compound  space group  method  incompressibility [GPa]  experiment
Ru2AgCo  P6/mmm, no. 191  MACE-MPA-0 (machine-learned potential)  131  -
indium(II) telluride  P63/mmc, no. 194  revPBE+D3(BJ)  27  InTe (I4/mcm): bulk modulus 28.7 GPa (high-pressure diffraction)
CaAl2Si2-type BaMg2As2  P-3m1  GGA-PBE  45  -
FeAu3  C2/m, no. 12  EAM (force field)  176  -
Al2FeLa3O9  P4/mmm, no. 123  PET-OMat-S (machine-learned potential)  156  -
InScO3  Cm, no. 8  MACE-MPA-0 (machine-learned potential)  136  -
FeLaS3  Pm-3m, no. 221  SevenNet-l3i5 (machine-learned potential)  106  -
Fe2ReYSi2  Cmmm, no. 65  PET-OMat-S (machine-learned potential)  150  -